Simulation summary

At the r²SCAN level, tetragonal CTiW (P4/nmm, No. 129) shows a theoretical density of 10.73 g/cc, a formation energy with respect to competing phases of 67 meV/atom, a cohesive energy Ec of 7.34 eV per atom and a density of states at the Fermi level of 0.32 per eV per atom. According to HSE, wurtzite-derived MoN4Zn3 has a calculated Eg of 3.4 eV. As measured, KMnO4 (Pnma) has a volume of 16.20 Å³/atom (diffraction) and a formation enthalpy of -837.2 kJ/mol, or -1.446 eV/atom (298.15 K). According to GGA-PBEsol, orthorhombic permanganate of potash (Pnma, No. 62) (compare: mixture) has a V_PBEsol of 15.82 Å^3/atom and a formation energy calculated with the PBEsol functional of -1.552 eV per atom. At the B3LYP level, Ba15SrThSn15O48 (P1) shows an atomic volume of 15 Å^3/atom.